1. InGaPAs (R3m, no. 160), -4.5% equibiaxial strain in (0001): DFT-HSE06 volume 22.7 Å³/atom
2. dimagnesium silicide (Mg2Si) (Fm-3m, no. 225), -3.6% strain along [001], no Poisson relaxation: PBEsol+D3(BJ) energy relative to the unstrained cell 10.90 meV/atom, uniaxial stress, positive in tension -4.869 GPa
3. CuIn4 (Pm-3m, no. 221): DFT-r2SCAN density 6.663 g/cm³, mean distance to the nearest neighbour 2.745 Å, lattice constant a 5.070 Å, mean distance from the Cu site to its 6 nearest neighbours 2.535 Å
4. MgLaPd2Al (I-4m2): DFT-r2SCAN resistivity times mean free path, ρλ (along c) 21.25 10⁻¹⁶ Ω m²
5. MoNiSn (P63/mmc), on the lattice of NbNiSn: DFT-PBEsol density of states within about 0.2 eV of the Fermi level 1.321 states/eV per atom, largest spin moment on one atom 0.000 μB, Drude plasma energy (mean over directions) 3.432 eV, Drude plasma energy (in the basal plane) 3.355 eV, Drude plasma energy (along c) 3.579 eV, resistivity times mean free path, ρλ (mean over directions) 10.46 10⁻¹⁶ Ω m²
6. Fe4Si3Ge (Im-3m, no. 229): vdW-DF2 formation energy 0.05 eV/atom
7. AuAgCu (I4mm, no. 107): DFT-r2SCAN density of states within about 0.2 eV of the Fermi level 0.273 states/eV per atom, mean Fermi velocity 11.25 10⁵ m/s, Drude plasma energy (mean over directions) 8.477 eV, Drude plasma energy (in the basal plane) 8.655 eV, Drude plasma energy (along c) 8.109 eV, resistivity times mean free path, ρλ (mean over directions) 8.693 10⁻¹⁶ Ω m²
8. cubic boron monophosphide: DFT-HSE06 calculated smallest direct gap 4.353 eV; vs measured: BP (F-43m): smallest direct gap 4.25 eV (film, photo- and electroreflectance)
9. AuSn2In (I4/mmm, no. 139): PET-OMAD-S (machine-learned potential) (remark: doubtful: it relaxed to a cell whose proportions differ from the given one's by over 8%) formation energy 0.01 eV/atom
10. PbAgBi (P63mc): SCAN calculated band gap 0.00 eV
11. MgHg2Zn2Se5 (I-4m2, no. 119): DFT-PBEsol shear modulus (Hill average) 18.58 GPa, Young's modulus (Hill average) 50.14 GPa, elastic constant C11 85.39 GPa, elastic constant C12 31.32 GPa, elastic constant C13 48.35 GPa
12. A-type yttrium sesquioxide (P-3m1, no. 164), +0.8% equibiaxial strain in (0001): DFT-r2SCAN lattice constant a 3.685 Å, lattice constant c 5.795 Å, density 5.503 g/cm³, mean distance to the nearest neighbour 2.282 Å, shortest distance from Y to its first shell of neighbours 2.209 Å, longest distance from Y to its first shell of neighbours 2.572 Å; vs measured: unstrained Y2O3 (Ia-3): density 5.01 g/cm³ (298 K)